DFT results

Q: What does r2SCAN give for In₂AgCoNi₂ (space group Amm2, orthorhombic)?
A: The theoretical band-gap energy is 0.00 eV.

Task: estimate the PBE0 result for ScSiNO₂ (space group Imma, orthorhombic) (on the lattice of LuSiNO2).
Answer: theoretical band-gap energy 3.46 eV

Task: estimate the PBEsol result for Ni₂Ru₃La (space group P6/mmm, hexagonal).
Answer: theoretical band-gap energy 0.00 eV

Task: estimate the HSE06 result for Cr₂PbO₅ (space group P2₁/m, monoclinic) (remark: not the ground state).
Answer: theoretical band-gap energy 2.46 eV

Task: estimate the r2SCAN50 result for gamma-germanium nitride (space group Fd3̄m, cubic) (-1.6% biaxial strain in the (110) plane).
Answer: theoretical band-gap energy 6.26 eV

Q: What does rev-vdW-DF2 give for RuMnBr₆ (space group C2/m, monoclinic) (on the lattice of CuRuBr6)?
A: The theoretical band-gap energy is 0.00 eV.

Task: estimate the LDA result for NbTlF₈ (space group Amm2, orthorhombic) (remark: doubtful: it relaxed to a cell whose proportions differ from the given one's by over 8%).
Answer: theoretical band-gap energy 1.65 eV

Task: estimate the HSE06 result for HgZn₅SiO₈ (space group Immm, orthorhombic).
Answer: theoretical band-gap energy 1.42 eV

As measured, unstrained CuCNS (P63mc) has a band gap of 3.6 eV.
Task: estimate the PBEsol result for CuCNS (space group P6₃mc, hexagonal) (-2.4% uniaxial strain along [1-100], other dimensions held).
Answer: theoretical band-gap energy 1.79 eV

Task: estimate the HSE06+D3(BJ) result for GeTiSe₃ (space group R3̄, rhombohedral) (remark: doubtful: a missing or small moment may come from starting with too little spin, or none).
Answer: theoretical band-gap energy 0.00 eV

Task: estimate the HSE06 result for Mo₃VB₄ (space group Pm, monoclinic).
Answer: theoretical band-gap energy 0.00 eV

Q: What does DD-RSH-CAM give for SnPtSe₃ (space group C2/m, monoclinic)?
A: The theoretical band-gap energy is 1.64 eV.

In experiments on NbGaSr2O6 (I4/m), the band gap is 3.8 eV (powder, diffuse reflectance).
Task: estimate the HSE06 result for NbGaSr₂O₆ (space group I4/m, tetragonal).
Answer: theoretical band-gap energy 5.05 eV

Task: estimate the r2SCAN result for Al₆Ga₂Mn (space group P6̄2m, hexagonal) (+2% uniaxial strain along [0001]).
Answer: theoretical band-gap energy 0.00 eV

Task: estimate the MS0 result for a sheet of TiSn3Se8.
Answer: theoretical band-gap energy 0.27 eV

Task: estimate the PBE0 result for C50H60N4S2 (space group P-1).
Answer: theoretical band-gap energy 1.68 eV

Experimentally, Zn4RbAs3 (P4/mmm) has a band gap of 0.58 eV (polycrystal, Arrhenius fit of intrinsic resistivity above 595 K).
Task: estimate the HSE06 result for Zn₄RbAs₃ (space group P4/mmm, tetragonal).
Answer: theoretical band-gap energy 0.66 eV

Task: estimate the r2SCAN+D3(BJ) result for W3NbS6Te2 (space group Imm2) (on the lattice of W3VS6Te2).
Answer: theoretical band-gap energy 0.00 eV

Task: estimate the PBEsol result for Sn₂Ni₃Co (space group P3̄m1, trigonal).
Answer: theoretical band-gap energy 0.00 eV

Task: estimate the vdW-DF2 result for In₇PAs₄Sb₂ (space group R3m, rhombohedral) (+4.5% biaxial strain in the (10-10) plane).
Answer: theoretical band-gap energy 0.00 eV

Q: What does HSE12 give for Cu2ZnZrSe4 (space group I-42m)?
A: The theoretical band-gap energy is 2.14 eV.

In experiments on unstrained GaSe (P63/mmc), the band gap is 2.0 eV.
Q: What does LDA give for beta-gallium selenide (-0.5% uniaxial strain along [0001])?
A: The theoretical band-gap energy is 0.78 eV.

Q: What does LDA give for NiZr₂S₄ (space group Cm, monoclinic) (-4.5% uniaxial strain along [010], other dimensions held)?
A: The theoretical band-gap energy is 0.00 eV.

When unstrained TaSe2 (2H, P63/mmc) is measured, the band gap is 0 eV (a metal, no gap).
Q: What does r2SCAN+D3(BJ) give for 6R-tantalum diselenide (space group R3m, rhombohedral) (-1% uniaxial strain along [11-20])?
A: The theoretical band-gap energy is 0.00 eV.